First-principles data

crystal	symmetry	case	theory	result	experiment
chalcopyrite AgGaSe2	I-42d	at 2 GPa	WC	mean atomic volume 24.0 Å³/atom	AgGaSe2 (I-42d) at ambient pressure: volume 24.26 Å³/atom (diffraction)
Mn3NiAl4	Fmmm	-	PBEsol	average DOS within approximately ±0.4 eV of the Fermi level 0.681 states/eV per atom; DOS spin polarization near EF -37.63 %; max. atomic spin moment ms 2.125 Bohr magnetons; ΔE relative to the Pmmm configuration 1.445 meV per atom	-
AlGa2NAs2	Imm2	-	r²SCAN	formation enthalpy -0.43 eV atom⁻¹	-
C6Cl8O4	P-1	at 3 GPa	SevenNet-l3i5+D3(BJ) (machine-learned potential)	mean atomic volume 15.7 Å³/atom	-